Calculated properties

formula; symmetry; case; experiment; functional; remark; result
CaTiIrAl; P4/nmm; -1.5% equibiaxial strain in (110); -; SCAN+rVV10; -; "E_strained − E_unstrained 6.012 meV atom⁻¹; avg. in-plane stress (+ = tension) -3.584 GPa"
EuRuAs; P4/nmm; -; -; rVV10; -; volume 21.3 Å³ per atom
Sr2P2O5; Immm; -; -; PBEsol+D3; -; calculated energy gap 0.22 eV
cadmium cyanamide; R-3m; shear strain of +1.2% between the [11-20] and [0001] directions; -; MACE-MPA-0 (machine-learned potential); -; "E_strained − E_unstrained 0.106 meV atom⁻¹; σ_shear 0.205 GPa"
Ta2MoOs; Fm-3m; +4.5% biaxial (111) strain at constant perpendicular cell length; -; HSE06; -; calculated energy gap 0.00 eV
Ba2AgHg4Sb3; P-4m2; -; -; r2SCAN; -; E_f -0.44 eV/atom
pyrite-type lead dioxide; -; -0.5% equibiaxial strain in (001); -; PBEsol; -; "E_strained − E_unstrained 0.482 meV atom⁻¹; avg. in-plane stress (+ = tension) -1.033 GPa"
ordered Mg0.2Zn0.8S0.6Se0.4; Imm2; -; -; HSE06; -; E_f -1.03 eV/atom
PdAuAl2; P-3m1; -; -; r2SCAN; -; "lattice constant a 3.826 angstrom; c lattice constant 5.490 angstrom; D_calc 8.528 g/cc; ⟨dNN⟩ 2.578 angstrom; minimum pair distance r_min around Au sites 2.648 angstrom"
KNp2S6; Immm; -; -; r2SCAN-L; -; magnetization M 0.78 Bohr magnetons per atom
YPt2Ge2; I4/mmm; -; -; MGGAC; -; density of states within about 0.2 eV of the Fermi energy 0.465 states/eV per atom
Sr2CuFeO3Se; P4/nmm; -; ordered moment = 4.07 μB (for Fe, 1.5 K, neutron powder diffraction); HSE06; -; maximum local spin moment 4.151 Bohr magnetons
Mg3GaSn4; Pmmm; -0.5% biaxial strain in the (001) plane; -; PBEsol; -; volume 22.7 Å³ per atom
carbon tetrafluoride; Cmc2_1; at 2 GPa; CF4 (C2/c) at ambient pressure: volume = 13.32 Å³/atom (diffraction); PBEsol+D3; -; volume 10.6 Å³ per atom
Cd5OS4; I-4m2; -; -; HSE06; -; calculated energy gap 1.75 eV
SrHfPb2O6; P4mm; -; -; r2SCAN; -; E_f -2.36 eV/atom
Lu6P2SbAs3; Cm; -; -; r2SCAN; -; density of states within about 0.4 eV of the Fermi energy 0.117 states/eV per atom
LaFe2Sn; P63/mmc; -; -; HSE06; -; calculated energy gap 0.00 eV
PbTaNbV2O11; R3m; -1% equibiaxial strain in (0001); -; PET-MAD-S 1.6 (machine-learned potential); -; "E_strained − E_unstrained 1.901 meV atom⁻¹; avg. in-plane stress (+ = tension) -1.960 GPa"
ScCuHf2N4; Cmcm; -; -; r2SCAN; -; harmonic mean of the directional hole effective masses 0.984 m0
HfTa; Pm-3m; -0.75% equibiaxial strain in (001); -; PET-OMAD-S (machine-learned potential); -; "E_strained − E_unstrained -0.206 meV atom⁻¹; avg. in-plane stress (+ = tension) 0.209 GPa"
Fe5CoPd2Ni2; P4/mmm; -; -; HSE06; doubtful: it relaxed to a cell whose proportions differ from the given one's by over 8%; volume 12.9 Å³ per atom
VW3; Immm; -0.8% equibiaxial strain in (010); -; PBEsol; -; "density of states within about 0.2 eV of the Fermi energy 0.399 states/eV per atom; ⟨vF⟩ 7.223 10⁵ m/s; E_strained − E_unstrained 3.055 meV atom⁻¹; avg. in-plane stress (+ = tension) -3.922 GPa"
Mg6S5Se; C222; -; -; PET-OMat-S (machine-learned potential); -; compression modulus 53 GPa